DFT results

In the lab, unstrained W2NiLi2O8 (triclinic, P-1) shows an ordered moment of 1.8 μB (for Ni, 1.5 K, neutron powder diffraction). We ran SCAN on triclinic W2NiLi2O8 (P-1) (-1.5% biaxial strain in the (010) plane) and found that its largest single-site spin moment (m_max) is 1.662 μ_B.
When MnSe (Pmc21) (-3% uniaxial strain along [100]) is calculated with DFT (LDA), the largest single-site spin moment (m_max) is 3.710 μ_B, the E_strained − E_unstrained is 2.589 meV/atom and the axial stress under uniaxial loading (tensile positive) is -1.215 GPa.
When TiVP4O14 (P1) (+2% biaxial strain in the (001) plane) is calculated with DFT-PBE, the largest single-site spin moment (m_max) is 0.790 μ_B, the E_strained − E_unstrained is 3.260 meV/atom and the mean biaxial stress (tension positive) is 2.169 GPa.
We ran DFT (LDA) on cubic FeCu6GeS8 (F-43m) (at 10 GPa) (remark: doubtful) and found that its largest single-site spin moment (m_max) is 0.578 μ_B.
When tetragonal CoLiCsF4 (P4/mmm) (at 1.5 GPa) is calculated with DFT-PBE, the largest single-site spin moment (m_max) is 2.424 μ_B.
Measurements on unstrained CrN (orthorhombic, Pnma) find an ordered moment of 2.4 μB (for Cr). We ran DFT-PBEsol on tetragonal CrN (I4/mmm) (-2.4% uniaxial strain along [110]) (remark: doubtful: differences from other cells or methods may come from unequal k-meshes, smearings or other settings) and found that its largest single-site spin moment (m_max) is 1.947 μ_B.
When Mo4AlS8 (F-43m) (at 4.5 GPa) is calculated with hybrid DFT (HSE06), the largest single-site spin moment (m_max) is 0.229 μ_B.
We ran PBE+U on K2In2V2O7 (P1) and found that its largest single-site spin moment (m_max) is 1.880 μ_B.
We ran DFT-PBEsol on Mn2SeTe (Cm) (-1% biaxial strain in the (010) plane) and found that its largest single-site spin moment (m_max) is 3.992 μ_B, its E_strained − E_unstrained is 0.889 meV/atom and its mean biaxial stress (tension positive) is -0.515 GPa.
When Rb4MnFe3F12 (Cmmm) is calculated with DFT (r2SCAN), the largest single-site spin moment (m_max) is 4.640 μ_B.
When trigonal Pr2O3 (P-3m1) (-0.5% uniaxial strain along [0001]) is calculated with hybrid DFT (HSE06), the largest single-site spin moment (m_max) is 1.892 μ_B.
When rhombohedral AlInCo4Fe2 (R-3m) is calculated with r2SCAN+rVV10, the largest single-site spin moment (m_max) is 2.950 μ_B.
We ran DFT (r2SCAN) on rhombohedral GaCoLa2O6 (R-3) and found that its largest single-site spin moment (m_max) is 0.000 μ_B.
When monoclinic VTiHf2O8 (Cm) (-2.25% uniaxial strain along [001]) is calculated with LDA+U, the largest single-site spin moment (m_max) is 1.027 μ_B.
We ran DFT (r2SCAN) on MoTa2VO8 (Cm) (-0.5% biaxial strain in the (001) plane) and found that its largest single-site spin moment (m_max) is 1.634 μ_B.
When trigonal VAlC2 (P3m1) (-1% uniaxial strain along [0001]) is calculated with DFT-PBEsol, the largest single-site spin moment (m_max) is 0.277 μ_B, the E_strained − E_unstrained is 0.845 meV/atom and the axial stress under uniaxial loading (tensile positive) is -2.568 GPa.
We ran DFT (r2SCAN) on NaCoF4 (Pbcn) and found that its largest single-site spin moment (m_max) is 3.200 μ_B.
Measurements on unstrained H2NiO2 (beta, brucite type, P-3m1) find an ordered moment of 2 μB (powder, for Ni, neutron diffraction). When beta-H2NiO2 (+1.5% biaxial strain in the (0001) plane) is calculated with LDA+U, the largest single-site spin moment (m_max) is 1.675 μ_B, the E_strained − E_unstrained is 2.357 meV/atom and the mean biaxial stress (tension positive) is 3.857 GPa.
When tetragonal MnCuF6 (P42nm) is calculated with PBE+U, the largest single-site spin moment (m_max) is 3.210 μ_B.
We ran DFT-PBEsol on rhombohedral CeO (R3m) (at 9 GPa) (remark: not the ground state) and found that its largest single-site spin moment (m_max) is 0.529 μ_B.
We ran PBE+U on NaCoNiF6 (P42nm) and found that its largest single-site spin moment (m_max) is 3.250 μ_B.
When a freestanding sheet of TaZrMoSe6 is calculated with hybrid DFT (HSE06), the largest single-site spin moment (m_max) is 2.085 μ_B.
When orthorhombic MnCs2S2 (Ibam) is calculated with DFT-PBE (remark: not the ground state), the largest single-site spin moment (m_max) is 4.075 μ_B.
When Gd2Zn6Ge3 (P-62m) is calculated with PBE+U, the largest single-site spin moment (m_max) is 6.930 μ_B.